First-principles data

Task: estimate the optPBE-vdW result for a C-for-P substitution (CP) in monoclinic Hg2PCl2 in C2/m, monoclinic (1 in 6).
Answer: calculated largest energy gap near the Fermi level 1.449 eV and calculated electronic gap between occupied and empty levels 0.000 eV

Q: What does DFT-r2SCAN give for Ni substituting for Al in rhombohedral LaAlO3 in R-3c (12.5% Ni)?
A: The calculated largest energy gap near the Fermi level is 1.889 eV and the calculated electronic gap between occupied and empty levels is 0.000 eV.
Measurements on undoped LaAlO3 (R-3c) find a band gap of 5.6 eV (single crystal, optical measurement).

Task: estimate the DFT-HSE06 result for a neutral F vacancy (VF) in hexagonal AgF in P63/mmc, hexagonal (36-atom cell).
Answer: calculated largest energy gap near the Fermi level 1.075 eV and calculated electronic gap between occupied and empty levels 0.000 eV
Experimentally, undoped AgF (Fm-3m) has a band gap of 2.8 eV (4.8 K).

Task: estimate the B1WC result for a Br-for-I substitution (Br_I) in trigonal ZrVI6 in P-31m, trigonal (1 in 18) (remark: not the ground state).
Answer: calculated largest energy gap near the Fermi level 1.436 eV, calculated electronic gap between occupied and empty levels 1.436 eV, net magnetic moment of the simulation cell (spin only) 9 μB and largest atomic spin magnetic moment 2.533 μB